Simulation summary

According to DFT (LDA), cubic Ni2 Sn1 Ta1 (space group Fm-3m) has an elastic constant C44 of 90.91 GPa, a Poisson's ratio (Voigt–Reuss–Hill average) of 0.391, a polycrystalline longitudinal elastic wave velocity vl of 4.770 km s⁻¹, a polycrystalline transverse sound velocity of 2.014 km s⁻¹ and an elastic Debye temperature θD of 281.7 K.
At the M06-2X level, Zn4SeTe3 (space group R3m) shows a calculated band gap of 4.27 eV.
At the DFT-HSE06 level, Na2ScAsS4 (space group P2/m) (on the lattice of Na2ScSbS4) shows a calculated band gap of 2.04 eV.
At the TPSS level, Pb2GeSi2 (space group R-3m) shows an electronic DOS in a window of about ±0.2 eV centered on the Fermi energy of 0.297 states/eV per atom.
According to DFT-HSE06, CaNi4S6O2 (space group R-3m) has a total magnetic moment per atom of 0.15 Bohr magnetons per atom.
At the DFT-PBEsol level, rhombohedral C1 Si7 (space group R3m) shows an electronic DOS in a window of about ±0.2 eV centered on the Fermi energy of 0.099 states/eV per atom.
According to MS-PBEl, hexagonal B2 Nb4 Sn1 Te1 (space group P-6m2) (+2.4% uniaxial strain along [11-20]) has a cell volume per atom of 16.6 Å3/atom.
At the r²SCAN-L level, tetragonal C1 O1 Ta2 (space group P4/mmm) shows a calculated band gap of 0.00 eV.
At the DFT (LDA) level, orthorhombic Ag1 Cu2 Sn1 (space group Amm2) (remark: doubtful: it includes the strain energy of another functional's geometry) shows a formation energy from the elements of 0.09 eV atom⁻¹.
According to HISS+SOC, Ta3Ru4Cu (space group Pmmm) (+3% uniaxial strain along [001]) has an electronic DOS in a window of about ±0.2 eV centered on the Fermi energy of 0.087 states/eV per atom, a strain energy of 13.19 meV atom⁻¹ and a uniaxial stress (tension positive) of 9.491 GPa.
According to AM05, NbP (space group R3m) has a calculated band gap of 0.00 eV. As measured, NbP (non-centrosymmetric tetragonal, I41md) has a band gap of 0 eV (metallic, no gap).
According to PET-OMat-S (machine-learned potential), chalcopyrite CuBSe2 has a Tr(κL)/3 at 300 K of 5.010 W/m-K, a phonon thermal conductivity κph in the plane normal to c at 300 K of 4.782 W/m-K, a lattice contribution to the c-axis thermal conductivity at 300 K of 5.466 W/m-K and an isotopically pure lattice thermal conductivity κ_pure at 300 K, averaged over x, y and z of 5.180 W/m-K.